{"compound": "α-quartz silicon(IV) oxide", "method": "PBE+D4", "calculated lowest direct bandgap [eV]": 6.113, "experiment": "SiO2 (P42/mnm): optical gap 8.75 eV (single crystal, 290 K, optical absorption threshold)"}
{"compound": "Li (elemental lithium)", "space_group": "Fm-3m, No. 225", "system": "(001) facet, film 19.4 angstroms in thickness", "method": "MEAM (force field)", "specific surface energy [J m-2]": 0.41}
{"compound": "AgCu₂Al₃O₆", "space_group": "C2/m, No. 12", "method": "MACE-MPA-0 (machine-learned potential)", "remark": "without LO-TO splitting", "highest Γ-point phonon frequency [cm⁻¹]": 699}
{"compound": "Mo (molybdenum)", "system": "(001) facet, film 12.6 angstroms in thickness", "method": "PET-OMat-S (machine-learned potential)", "specific surface energy [J m-2]": 3.16, "experiment": "Mo (Im-3m): mean surface energy 2.6 J/m²"}
{"compound": "AuAg₃", "space_group": "R-3m, No. 166", "system": "(11-20) facet, film 8.8 angstroms in thickness", "method": "GGA-PBE", "specific surface energy [J m-2]": 0.86}
{"compound": "B₂AsSb", "space_group": "R3m, No. 160", "system": "(11-20) facet, film 3.5 angstroms in thickness", "method": "GGA-PBEsol", "EA [eV]": 4.16}
{"compound": "khatyrkite (Al₂Cu)", "system": "(101) facet, film 3.7 angstroms in thickness", "method": "GGA-PBEsol", "density of states within about 0.2 eV of the Fermi energy [states/eV per atom]": 0.520}
{"compound": "zinc-blende AlAs", "space_group": "F-43m", "system": "(110) surface, 8.1 Å film", "method": "vdW-DF-C09", "remark": "doubtful: it includes the strain energy of another functional's geometry", "specific surface energy [J m-2]": 0.97}
{"compound": "Ta3NbC4", "space_group": "I4/mmm", "system": "neutral C vacancy (next to 1 Nb and 5 Ta), 32-atom cell", "method": "GGA-PBE", "density of states within about 0.4 eV of the Fermi energy [states/eV per atom]": 0.325}
{"compound": "ordered Sn₁.₅Si₀.₅GeC", "space_group": "Cmm2, No. 35", "method": "GGA-PBE", "mean nearest-neighbour (NN) distance of carbon for a coordination number of 4 [Å]": 2.189}
{"compound": "Pb3Sn2Se2Te3", "space_group": "Imm2", "system": "(010) surface, 12.5 Å film", "method": "HSE", "ionization potential (IP) [eV]": 4.29}
{"compound": "Ag₃In", "space_group": "P-6m2, No. 187", "system": "(11-20) facet, film 4.6 angstroms in thickness", "method": "GGA-PBE", "calculated bandgap energy [eV]": 0.00}
{"compound": "Mg₂SnO₄ (magnesium orthostannate)", "space_group": "Pbam, No. 55", "system": "(100) facet, film 7.8 angstroms in thickness", "method": "r²SCAN", "EA [eV]": 4.51}
{"compound": "RuCuAl₄", "space_group": "I422, No. 97", "system": "neutral missing Cu atom, pure-element reservoirs, 24-atom supercell", "method": "MACE-MPA-0 (machine-learned potential)", "formation energy [eV]": 0.93}
{"compound": "hexagonal lanthanum sesquioxide", "method": "LDA", "V/N [Å³/atom]": 15.8, "experiment": "La2O3 (Ia-3): volume 18.62 Å³/atom (diffraction)"}
{"compound": "SiGe", "space_group": "Imm2", "system": "Sb substituting for Ge, 1 in 16", "method": "GGA-PBEsol", "ΔE_sub [eV]": 0.74}
{"compound": "ScGeBiTe₄", "space_group": "R3m, No. 160", "system": "Sc-site Ti, 1-in-4 replacement", "method": "vdW-DF-cx", "calculated largest eigenvalue gap in the neighborhood of the Fermi level [eV]": 0.385, "calculated E_gap (HOMO-LUMO) [eV]": 0.000}
{"compound": "ordered HfSe₁.₂Te₀.₈", "space_group": "P3m1, No. 156", "method": "PBE+D3(BJ)", "c33 [GPa]": 47.30, "c44 [GPa]": 15.70, "Poisson's ratio (Voigt–Reuss–Hill average)": 0.205}
{"compound": "ordered In₀.₅Ga₀.₅N", "space_group": "Cm, No. 8", "method": "PET-MAD-S 1.6+D3(BJ) (machine-learned potential)", "heat of formation [eV atom⁻¹]": -0.42}
{"compound": "In₃Sb", "space_group": "Pmm2, No. 25", "method": "PBE+SOC", "remark": "doubtful: it includes the strain energy of another functional's geometry", "heat of formation [eV atom⁻¹]": 0.07}
{"compound": "HfZrTiN₃", "space_group": "P3m1, No. 156", "system": "neutral missing N atom (next to 3 Ti and 3 Zr), calculated in a cell of 24 atoms", "method": "LDA", "density of states within about 0.4 eV of the Fermi energy [states/eV per atom]": 0.374}
{"compound": "Ba₂ScTaO₆", "space_group": "P4/mmm, No. 123", "system": "neutral missing O atom (next to 2 Sc), calculated in a cell of 30 atoms", "method": "GGA-PBE", "avg. 1NN radial relaxation around the defect (+ outward, − inward) [Å]": 0.097, "largest atomic shift in the host crystal [Å]": 0.164}
{"compound": "K3NaCu4Mo4N8", "space_group": "I-4m2", "method": "GGA-PBE", "remark": "doubtful: the cell and its end members may not have kept one structure", "energy of mixing ΔE_mix (reference states: KCuMoN₂ and NaCuMoN₂, both in space group P-4m2) [meV per atom]": 4.658}
{"compound": "ordered W₀.₅Mo₀.₅", "space_group": "Cmmm, No. 65", "system": "(010) facet, film 8.9 angstroms in thickness", "method": "GGA-PBEsol", "vacuum work function [eV]": 4.82}